First-principles data

Crystal & Symmetry & Case & Method & Result & experimental value \\
\hline
SnSiO4 & P-421m & Ti substituting for Sn, 1 in 4 & DFT (PBEsol) & length of lattice vector a 4.451 Å; c-axis length 5.879 Å; average nearest-neighbor distance at the 6-coordinate dopant site 1.963 Å; ΔV_atom/V_atom -2.017 % & - \\
Ru₃Ga₄ & C2/m, no. 12 & point defect Ag_{Ru} (8-fold site), under -0.5% of biaxial strain in the (100) plane, 16.7% Ag & DFT (PBEsol) & length of lattice vector a 12.04 Å; unit cell dimension b 4.047 Å; c-axis length 5.072 Å; average nearest-neighbor distance at the 8-coordinate dopant site 2.667 Å; ΔV_atom/V_atom 3.813 % & - \\
CdSnF6 & R-3 & - & DFT (PBE) & length of lattice vector a 5.562 Å; c-axis length 14.78 Å & a = 5.37, c = 14.47 Å (diffraction) \\
Si2GeN4 & P21/m & - & DFT (PBEsol) & length of lattice vector a 7.742 Å; unit cell dimension b 2.965 Å; c-axis length 7.774 Å & - \\
RuCoAl₂ & Fm3̄m, no. 225 & point defect Zn_{Ru}, 1 in 8 & DFT (PBE) & length of lattice vector a 5.878 Å; average nearest-neighbor distance at the 8-coordinate dopant site 2.612 Å; ΔV_atom/V_atom 0.441 % & - \\
ordered WS₁.₂₅Se₀.₇₅ & Cm, no. 8 & point defect Sb_{W} (site 2 of 4), 12.5% Sb & r²SCAN+D3(BJ) & length of lattice vector a 25.74 Å; unit cell dimension b 3.301 Å; c-axis length 5.693 Å; average nearest-neighbor distance at the 6-coordinate dopant site 2.614 Å; ΔV_atom/V_atom 3.910 % & - \\
HfTi₂NbN₄ & Pmm2, no. 25 & - & DFT (PBE) & length of lattice vector a 3.081 Å; unit cell dimension b 4.390 Å; c-axis length 6.196 Å & - \\
Sn₂AsBr & Pmn2₁, no. 31 & - & rev-vdW-DF2 & length of lattice vector a 4.162 Å; unit cell dimension b 11.47 Å; c-axis length 4.915 Å; density 5.554 g/cc; mean nearest-neighbor separation 2.773 Å; mean interlayer spacing ⟨d⟩ 11.47 Å & - \\
ordered In₀.₅Al₀.₅Sb₀.₅As₀.₅ & P3m1, no. 156 & point defect Te_{As}, 11.1% Te & r2SCAN meta-GGA & length of lattice vector a 4.345 Å; c-axis length 7.183 Å; average nearest-neighbor distance at the 4-coordinate dopant site 2.864 Å; ΔV_atom/V_atom 2.101 % & - \\
Sb2S3 & R-3m & I substituting for S (3-fold site), 1 in 21 & PBE+D3(BJ) & length of lattice vector a 3.949 Å; c-axis length 27.38 Å; average nearest-neighbor distance at the 3-coordinate dopant site 3.137 Å; ΔV_atom/V_atom 4.303 % & - \\
wurtzite GaP & - & under -0.75% of biaxial strain in the (0001) plane & DFT (PBEsol) & length of lattice vector a 3.804 Å; c-axis length 6.337 Å & GaP (P63mc): a = 3.839, c = 6.34 Å (nanostructure, powder X-ray diffraction) \\
pyrite-type PtSb₂ & - & point defect In_{Sb}, 1 in 16 & DFT (PBE) & length of lattice vector a 6.555 Å; average nearest-neighbor distance at the 4-coordinate dopant site 2.788 Å; ΔV_atom/V_atom 0.368 % & - \\
Al₂B₃N₄P & Imm2, no. 44 & point defect Si_{B} (site 1 of 3), 6.67% Si & DFT (PBE) & length of lattice vector a 2.924 Å; unit cell dimension b 2.937 Å; c-axis length 21.08 Å; average nearest-neighbor distance at the 4-coordinate dopant site 1.808 Å; ΔV_atom/V_atom 1.542 % & - \\
ordered Ga₁.₅Al₀.₅NAs & P3m1, no. 156 & point defect Sn_{Al}, 1 in 4 & DFT (PBE) & length of lattice vector a 3.668 Å; c-axis length 12.17 Å; average distance from the impurity site to its closest neighbour 2.142 Å; ΔV_atom/V_atom 2.724 % & - \\
CoNi₃Si₈ & Cmmm, no. 65 & - & DFT (PBEsol) & length of lattice vector a 7.568 Å; unit cell dimension b 10.70 Å; c-axis length 3.790 Å & - \\
PtNi₃Ge₂Si₂ & Pm, no. 6 & - & DFT (PBEsol) & length of lattice vector a 5.321 Å; unit cell dimension b 3.442 Å; c-axis length 11.59 Å; lattice parameter β (conventional cell) 90.14 ° & - \\
Cu₂TlSe₂ & I4/mmm, no. 139 & - & DFT (PBEsol) & length of lattice vector a 3.778 Å; c-axis length 14.14 Å; density 8.055 g/cc; mean nearest-neighbor separation 2.615 Å; minimum interatomic distance 2.435 Å & a = 3.857, c = 14.038 Å \\
TaNbC2 & P-6m2 & P substituting for C, 5.56% P & DFT (PBE) & length of lattice vector a 3.136 Å; c-axis length 5.402 Å; average nearest-neighbor distance at the 6-coordinate dopant site 2.402 Å; ΔV_atom/V_atom 2.452 % & - \\
open-framework Si (Si24) & Cmcm & - & DFT (PBE) & length of lattice vector a 3.857 Å; unit cell dimension b 10.76 Å; c-axis length 12.76 Å; density 2.113 g/cc; mean nearest-neighbor separation 2.356 Å; shortest distance between non-H atoms 2.351 Å & a = 3.815, b = 10.684, c = 12.628 Å (single crystal, 100 K, single-crystal X-ray diffraction, on the paper's own axes), density 2.163 g/cm³ (Si24) \\
HfSnS₂Se₂ & P3m1, no. 156 & point defect F_{S} (next to 3 Hf), 1 in 8 & r²SCAN+D3(BJ) & length of lattice vector a 3.691 Å; c-axis length 12.19 Å; average nearest-neighbor distance at the 3-coordinate dopant site 2.338 Å; ΔV_atom/V_atom -1.829 % & - \\
Ga3Al2As4Sb & R3m & Se substituting for As (site 4 of 4), 8.33% Se & DFT (PBEsol) & length of lattice vector a 4.092 Å; c-axis length 49.83 Å; average nearest-neighbor distance at the 4-coordinate dopant site 2.565 Å; ΔV_atom/V_atom 0.604 % & - \\
ordered Na₀.₅Li₀.₅Ta₀.₅Nb₀.₅O₃ & R3, no. 146 & point defect Mn_{Na}, 1 in 4 & DFT (PBE) & length of lattice vector a 5.366 Å; c-axis length 13.89 Å; average nearest-neighbor distance at the 6-coordinate dopant site 2.263 Å; ΔV_atom/V_atom -1.175 % & - \\
PtNiSi₂ & Pmn2₁, no. 31 & - & DFT (PBE) & length of lattice vector a 3.516 Å; unit cell dimension b 5.405 Å; c-axis length 5.844 Å; density 9.268 g/cc; mean nearest-neighbor separation 2.367 Å; minimum interatomic distance 2.362 Å & - \\
ordered Mg₀.₅Cd₀.₅SnO₃ & R3, no. 146 & - & DFT (PBE) & length of lattice vector a 5.455 Å; c-axis length 14.64 Å & - \\
In₂GaPAs₂ & P1, no. 1 & - & DFT (PBE) & length of lattice vector a 4.220 Å; unit cell dimension b 7.319 Å; c-axis length 11.15 Å & - \\
WSTe & P6̄m2, no. 187 & point defect Cl_{S}, 1 in 8 & rev-vdW-DF2 & length of lattice vector a 3.360 Å; c-axis length 13.27 Å; average nearest-neighbor distance at the 3-coordinate dopant site 2.560 Å; ΔV_atom/V_atom 1.046 % & - \\
Hf₂TiS₆ & C2/m, no. 12 & - & PBE+D3(BJ) & length of lattice vector a 12.93 Å; unit cell dimension b 3.537 Å; c-axis length 8.355 Å; density 5.368 g/cc; mean nearest-neighbor separation 2.476 Å; lattice parameter β (conventional cell) 104.7 ° & - \\
SnGeO4 & Cmmm & - & DFT (PBE) & length of lattice vector a 6.524 Å; unit cell dimension b 6.637 Å; c-axis length 3.077 Å; density 6.365 g/cc; mean nearest-neighbor separation 1.952 Å; minimum interatomic distance 1.914 Å & - \\
chalcopyrite CuTlSe₂ & - & - & DFT (PBEsol) & length of lattice vector a 5.842 Å; c-axis length 11.78 Å; density 7.036 g/cc; mean nearest-neighbor separation 2.468 Å; minimum interatomic distance 2.391 Å & a = 5.83 Å (chalcopyrite, 300 K), density 7.11 g/cm³ (chalcopyrite, low-temperature form) \\
Cs₄PdNiSb₄ & C2/m, no. 12 & - & DFT (PBEsol) & length of lattice vector a 14.81 Å; unit cell dimension b 7.555 Å; c-axis length 6.606 Å; density 5.319 g/cc; mean nearest-neighbor separation 2.952 Å; lattice parameter β (conventional cell) 91.22 ° & - \\
α-NiS & P63/mmc & - & DFT (PBEsol) & length of lattice vector a 3.406 Å; c-axis length 5.078 Å; density 5.910 g/cc; mean nearest-neighbor separation 2.340 Å; minimum interatomic distance 2.340 Å & a = 3.439, c = 5.348 Å (NiAs type, form stable above 485 C), density 5.5 g/cm³ (NiAs type) \\
ordered In₀.₂Ga₀.₄Al₀.₄N & Cm, no. 8 & point defect C_{N} (site 5 of 5), 20% C & DFT (PBEsol) & length of lattice vector a 16.93 Å; unit cell dimension b 3.150 Å; c-axis length 4.700 Å; average nearest-neighbor distance at the 4-coordinate dopant site 2.018 Å; ΔV_atom/V_atom 2.756 % & - \\